Calculated properties

## CaIn2Ir4Ge4 (space group I-42m)
PET-OMAD-S (machine-learned potential) results
G_VRH: 64.78 GPa
Hill Young's modulus E_H: 169.2 GPa
elastic stiffness coefficient c11: 255.6 GPa
elastic stiffness coefficient c12: 61.10 GPa
elastic stiffness coefficient c13: 111.4 GPa
elastic stiffness coefficient c33: 231.9 GPa

## LaY3Ag4O4 (space group I4mm)
SevenNet-l3i5 (machine-learned potential) results
G_VRH: 10.49 GPa
Hill Young's modulus E_H: 30.04 GPa
maximum zone-centre vibrational frequency of the computational cell: 541.6 1/cm
LaAgO–YAgO mixing energy (P4/nmm endmembers as reference): 13.75 meV/atom
isotropic Poisson ratio (VRH): 0.431

## La3Mo2WN6 (space group C2/m)
PET-OMAD-S (machine-learned potential) results
G_VRH: 72.17 GPa
Hill Young's modulus E_H: 182.2 GPa
maximum zone-centre vibrational frequency of the computational cell: 731.2 1/cm
LaMoN2–LaWN2 mixing energy (P4/mmm endmembers as reference): -1.959 meV/atom
isotropic Poisson ratio (VRH): 0.262
polycrystalline longitudinal sound velocity: 5.131 km/s

## Nb2O5 (space group C2/m)
AM05 results
remark: doubtful: a label or description may not fit the structure that was computed
G_VRH: 26.33 GPa
Hill Young's modulus E_H: 70.13 GPa
experiment: Nb2O5 (P2/m): shear modulus = 58.5 GPa (polycrystal, 295 K, sonic resonance); Nb2O5 (phase not stated): Young's modulus = 150 GPa (ceramic, 293 K, hot pressed, approximate)

## La4PdPtN4 (space group Cmmm)
PBEsol results
G_VRH: 57.10 GPa
Hill Young's modulus E_H: 148.7 GPa
maximum zone-centre vibrational frequency of the computational cell: 559.4 1/cm
La2PtN2–La2PdN2 mixing energy (I4/mmm endmembers as reference): -1.005 meV/atom
isotropic Poisson ratio (VRH): 0.302
polycrystalline longitudinal sound velocity: 4.795 km/s

## TiNi2CuAl2 (space group Amm2)
MACE-MPA-0 (machine-learned potential) results
G_VRH: 32.01 GPa
Hill Young's modulus E_H: 89.47 GPa
isotropic Poisson ratio (VRH): 0.397
polycrystalline longitudinal sound velocity: 5.565 km/s
polycrystalline shear wave velocity: 2.297 km/s
Debye temperature (elastic): 330.0 K

## Rb2SrSn2Se4 (space group C2/m)
PET-OMat-S (machine-learned potential) results
G_VRH: 7.66 GPa
Hill Young's modulus E_H: 20.06 GPa
isotropic Poisson ratio (VRH): 0.310
polycrystalline longitudinal sound velocity: 2.538 km/s
polycrystalline shear wave velocity: 1.331 km/s
Debye temperature (elastic): 135.9 K

## MnCoFe3Ni3 (space group I4mm)
MEAM (force field) results
G_VRH: 64.38 GPa
Hill Young's modulus E_H: 172.6 GPa
maximum zone-centre vibrational frequency of the computational cell: 293.5 1/cm
Mn2Fe3Ni3–Co2Fe3Ni3 mixing energy (P4mm endmembers as reference): -12.49 meV/atom
isotropic Poisson ratio (VRH): 0.341
polycrystalline longitudinal sound velocity: 5.682 km/s

## Sc4ZrAg5 (space group P4/mmm)
PET-OMat-S (machine-learned potential) results
G_VRH: 24.00 GPa
Hill Young's modulus E_H: 65.62 GPa
elastic stiffness coefficient c11: 95.40 GPa
elastic stiffness coefficient c12: 74.35 GPa
elastic stiffness coefficient c13: 76.10 GPa
elastic stiffness coefficient c33: 95.66 GPa

## CoNiAl3 (space group Imm2)
MACE-MPA-0 (machine-learned potential) results
G_VRH: 54.19 GPa
Hill Young's modulus E_H: 141.9 GPa
isotropic Poisson ratio (VRH): 0.310
polycrystalline longitudinal sound velocity: 6.267 km/s
polycrystalline shear wave velocity: 3.291 km/s
Debye temperature (elastic): 463.9 K

## Ge4TeSe3 (space group Pm-3m)
LDA results
G_VRH: 49.75 GPa
Hill Young's modulus E_H: 120.1 GPa
maximum zone-centre vibrational frequency of the computational cell: 146.2 1/cm
isotropic Poisson ratio (VRH): 0.207
polycrystalline longitudinal sound velocity: 4.736 km/s
polycrystalline shear wave velocity: 2.878 km/s

## RbNaLiAsCl6 (space group R3)
SevenNet-l3i5+D3(BJ) (machine-learned potential) results
G_VRH: 4.87 GPa
Hill Young's modulus E_H: 13.12 GPa
maximum zone-centre vibrational frequency of the computational cell: 291.2 1/cm
RbLi2AsCl6–RbNa2AsCl6 mixing energy (R-3 endmembers as reference): 4.099 meV/atom
isotropic Poisson ratio (VRH): 0.348
polycrystalline longitudinal sound velocity: 2.966 km/s

## Mg3ZnW4N8 (space group C2/m)
PET-OMAD-S (machine-learned potential) results
G_VRH: 170.6 GPa
Hill Young's modulus E_H: 418.8 GPa
maximum zone-centre vibrational frequency of the computational cell: 766.0 1/cm
MgWN2–ZnWN2 mixing energy (P63/mmc endmembers as reference): -4.420 meV/atom
isotropic Poisson ratio (VRH): 0.228
polycrystalline longitudinal sound velocity: 6.765 km/s

## Mn6Fe6CoNi2 (space group Cm)
MEAM (force field) results
G_VRH: 50.93 GPa
Hill Young's modulus E_H: 138.4 GPa
maximum zone-centre vibrational frequency of the computational cell: 254.0 1/cm
Mn2Fe2Ni–Mn2Fe2Co mixing energy (R3m endmembers as reference): 0.140 meV/atom
isotropic Poisson ratio (VRH): 0.358
polycrystalline longitudinal sound velocity: 5.422 km/s

## MgHgZn2TeSe3 (space group P1)
HSE06 results
G_VRH: 20.93 GPa
Hill Young's modulus E_H: 55.32 GPa
MgHgZn2Te4–MgHgZn2Se4 mixing energy (I-4 endmembers as reference): 10.37 meV/atom
isotropic Poisson ratio (VRH): 0.321
polycrystalline longitudinal sound velocity: 3.780 km/s
polycrystalline shear wave velocity: 1.939 km/s

## Hf3N (space group R-3c)
PET-OMAD-S (machine-learned potential) results
G_VRH: 74.78 GPa
Hill Young's modulus E_H: 190.8 GPa
elastic stiffness coefficient c11: 231.7 GPa
elastic stiffness coefficient c12: 95.77 GPa
elastic stiffness coefficient c13: 90.17 GPa
elastic stiffness coefficient c33: 263.7 GPa